First-principles data

According to DFT-PBEsol, scheelite-type CaMoO4 (I41/a) (-1.5% uniaxial strain along [110]) has an average volume per atom of 12.7 Å³/atom. In the lab, unstrained CaMoO4 (I41/a) shows a volume of 12.98 Å³/atom (diffraction). At the DFT-PBEsol level, AlSiCN (P3m1, no. 156) (+1.5% biaxial strain in the (11-20) plane) shows an average volume per atom of 10.7 Å³/atom. At the LAK level, Rb4H2ClBr (P2/m, no. 10) (at 6 GPa) shows a calculated E_g (direct) of 4.197 eV. At the MS2 level, BeZn4Se5 (I-4, no. 82) (remark: doubtful: it includes the strain energy of another functional's geometry) shows an enthalpy of formation of -0.70 eV per atom. According to DSH, Zr2SnSSe5 (P3m1, no. 156) has a calculated band gap of 1.16 eV. According to PET-OMAD-S (machine-learned potential), TiRuPtAl (P4mm, no. 99) (remark: without LO-TO splitting) has a maximum zone-center phonon frequency (no LO-TO splitting) of 388 cm⁻¹. At the PET-MAD-S 1.6 (machine-learned potential) level, cesium hafnium iodide (Fm-3m, no. 225) shows an average volume per atom of 44.7 Å³/atom. Measurements on it find a volume of 43.46 Å³/atom (diffraction). At the DFT-PBEsol level, HfZrVN3 (P63mc, no. 186) (remark: without LO-TO splitting) shows a maximum zone-center phonon frequency (no LO-TO splitting) of 676 cm⁻¹.